Compound & Space group & Theory & Result & experimental value \\
\hline
trigonal CdGe$_{2}$Br$_{6}$ & P$\bar{3}$m1 & LDA & elastic stiffness c33 29.39 GPa; elastic stiffness c44 7.29 GPa; Poisson's ratio (Hill) 0.297 & - \\
BaPbSn2O6 & P4/mmm & PBEsol & elastic stiffness c33 287.5 GPa; elastic stiffness c44 84.89 GPa & - \\
rutile ZnF$_{2}$ & - & PBE & elastic stiffness c33 178.6 GPa; elastic stiffness c44 30.97 GPa; Poisson's ratio (Hill) 0.343; v$_{L}$ (polycrystal) 5.395 km/s; polycrystalline transverse sound velocity 2.638 km/s; Debye characteristic temperature from elastic data 382.2 K & C33 192.2 GPa, C44 39.5 GPa, Poisson's ratio 0.341 (rutile, 298 K, Hill average of single-crystal constants, ultrasonic pulse), longitudinal speed of sound 5.737 km/s (rutile, 298 K, Hill average of single-crystal constants, ultrasonic pulse), transverse speed of sound 2.818 km/s (rutile, 298 K, Hill average of single-crystal constants, ultrasonic pulse), Debye temperature 294 K (rutile, from Moessbauer effect, Zn-67 Moessbauer) \\
tetragonal Zn$_{2}$SSe & P$\bar{4}$m2 & r2SCAN+D3(BJ)-ATM & elastic stiffness c33 100.2 GPa; elastic stiffness c44 45.34 GPa; Poisson's ratio (Hill) 0.306; v$_{L}$ (polycrystal) 4.940 km/s; polycrystalline transverse sound velocity 2.610 km/s; Debye characteristic temperature from elastic data 315.5 K & - \\
hexagonal MgZnO$_{2}$ & P$\bar{6}$m2 & PBE & elastic stiffness c33 190.1 GPa; elastic stiffness c44 81.88 GPa & - \\
tetragonal MgSnSe$_{2}$ & P4/mmm & PBE & elastic stiffness c33 118.0 GPa; elastic stiffness c44 21.59 GPa; Poisson's ratio (Hill) 0.260; v$_{L}$ (polycrystal) 4.286 km/s; polycrystalline transverse sound velocity 2.441 km/s; Debye characteristic temperature from elastic data 277.1 K & - \\
tetragonal InRuSn$_{4}$ & I4/mcm & PBE & elastic stiffness c33 107.6 GPa; elastic stiffness c44 10.86 GPa & - \\
trigonal CdZnS$_{2}$ & P3m1 & PBE+D3 & elastic stiffness c33 121.1 GPa; elastic stiffness c44 19.21 GPa & - \\
tetragonal ZrSi$_{5}$N$_{8}$ & I$\bar{4}$ & GFN1-xTB (tight binding) & elastic stiffness c33 242.0 GPa; elastic stiffness c44 74.97 GPa; Poisson's ratio (Hill) 0.361; v$_{L}$ (polycrystal) 8.600 km/s; polycrystalline transverse sound velocity 4.007 km/s; Debye characteristic temperature from elastic data 603.6 K & - \\
Mg2SSe & P-4m2 & r2SCAN+D3(BJ) & elastic stiffness c33 70.14 GPa; elastic stiffness c44 28.96 GPa; Poisson's ratio (Hill) 0.350; v$_{L}$ (polycrystal) 5.488 km/s; polycrystalline transverse sound velocity 2.639 km/s; Debye characteristic temperature from elastic data 306.5 K & - \\
rhombohedral CsGeBr3 & R3m & r2SCAN & elastic stiffness c33 15.49 GPa; elastic stiffness c44 8.99 GPa; Poisson's ratio (Hill) 0.218; v$_{L}$ (polycrystal) 2.271 km/s; polycrystalline transverse sound velocity 1.364 km/s; Debye characteristic temperature from elastic data 135.6 K & - \\
MoW2N3 & I4/mmm & PBE & elastic stiffness c33 585.4 GPa; elastic stiffness c44 123.9 GPa; Poisson's ratio (Hill) 0.285; v$_{L}$ (polycrystal) 6.505 km/s; polycrystalline transverse sound velocity 3.564 km/s; Debye characteristic temperature from elastic data 541.8 K & - \\